Calculations on BaHfP2O8 (space group P-3m1, trigonal) with GGA-PBEsol (remark: doubtful) yield a hole mass (harmonic mean over directions) of 2.019 m_e.
With GGA-PBEsol, we obtain for SrSe (space group Pm-3m, cubic) (in the BaSe lattice) an electron effective mass of 0.40 m_e.
With LDA+U, we obtain for VMo2NbS8 (space group P2/m) a computed band gap of 0.00 eV.
With mTASK, we obtain for Sb4S2Se3Te (space group Pm) (remark: doubtful) a refractive index at 193 nm of 0.740.
With GGA-PBEsol, we obtain for Fr5BrClI3 (space group P1, triclinic) (Cm atomic arrangement with 42% mixed pairs) a computed band gap of 3.48 eV.
With r²SCAN, we obtain for Rb2InBiCl6 (space group R3, rhombohedral) (in the K2InBiCl6 lattice) an electron effective mass of 0.51 m_e.
Calculations on RbBaCl3 (space group R-3) with r²SCAN+D3(BJ) (remark: doubtful: it includes the strain energy of another functional's geometry) yield a formation energy of -2.64 eV/atom.
Calculations on BaSrZrTiO6 (space group F-43m, cubic) (uniaxial strain ε = +4.5% along [001]) with rev-vdW-DF2 yield a computed smallest direct gap of 2.152 eV.
Calculations on ferroelectric orthorhombic ZrO2 (strained +3% in shear between [010] and [100]) with rigid-ion Morse (force field) yield an energy relative to the unstrained cell of 5.358 meV/atom and a shear stress of 4.998 GPa.
With GGA-PBEsol, we obtain for HgSe (space group I-43m, cubic) a volume of 37.1 Å³/atom. Experiment gives HgSe (F-43m) a volume of 28.15 Å³/atom (diffraction).
Calculations on MgPdNiIn (space group F-43m, cubic) with r²SCAN yield a density of states within about 0.2 eV of the Fermi level of 0.480 states/eV per atom, a mean Fermi velocity of 7.348 10⁵ m/s, a shear modulus (Hill average) of 34.00 GPa, a Young's modulus (Hill average) of 93.33 GPa, an elastic constant C11 of 135.1 GPa and an elastic constant C12 of 115.4 GPa.
With HSE, we obtain for NbMoSnC (space group P-3m1, trigonal) a density of states within about 0.2 eV of the Fermi level of 0.446 states/eV per atom.
Calculations on ilmenite-type LiNbO3 (space group R-3) (+0.75% uniaxial strain along [1-100]) with r²SCAN (remark: doubtful) yield a hole mass (harmonic mean over directions) of 1.758 m_e.
Calculations on Al2B6N5P3 (space group P3m1, trigonal) (uniaxial strain ε = -2% along [1-100]) with r²SCAN0 yield a computed band gap of 1.44 eV.
With r²SCAN, we obtain for Nb4ZnC2As (space group P-6m2, hexagonal) ((0001) in-plane biaxial strain of +1.5%) a volume of 14.7 Å³/atom.
With GW (G0W0@HSE06), we obtain for Ne (space group Fm-3m, cubic) (at 4 gigapascals) a computed band gap of 20.79 eV. Measurements on Ne (solid) at ambient pressure find a band gap of 21.58 eV (from exciton series limit, J=3/2).
With optB88-vdW, we obtain for GaAlNSb (space group Pmn21) a computed band gap of 0.00 eV.
Calculations on SiSe2 (space group Ibam, orthorhombic) (uniaxial strain ε = +0.75% along [100]) with r²SCAN+D3(BJ) (remark: doubtful: it relaxed to a cell whose proportions differ from the given one's by over 8%) yield a volume of 28.0 Å³/atom. Measurements on unstrained SiSe2 (Ibam) find a volume of 28.28 Å³/atom (diffraction).
Calculations on ZrMnPd6 (space group P4/mmm, tetragonal) with r²SCAN yield a lowest optical phonon at the zone centre (negative if imaginary) of 80.48 cm⁻¹.
With AM05, we obtain for Ti4CuAl (space group P4/mmm, tetragonal) a density of states within about 0.2 eV of the Fermi level of 0.900 states/eV per atom.
Calculations on SnCdSeTe (space group Pmmm, orthorhombic) (at 2 gigapascals) with r²SCAN yield a volume of 26.7 Å³/atom.
With PBEsol+DMFT, we obtain for Ca2CoPO6 (space group Fm-3m) a largest lasting moment of a d shell in the paramagnet of 3.683 μB and a largest instantaneous moment of a d shell of 3.719 μB.
Calculations on C18H12N2S2 (space group C2, monoclinic) with MACE-MPA-0+D3(BJ) (machine-learned potential) yield a formation energy of -0.03 eV/atom.
With MACE-MPA-0 (machine-learned potential), we obtain for CoPt2Ni3Si6 (space group P4mm, tetragonal) (uniaxial strain ε = +0.5% along [110]) a volume of 12.7 Å³/atom.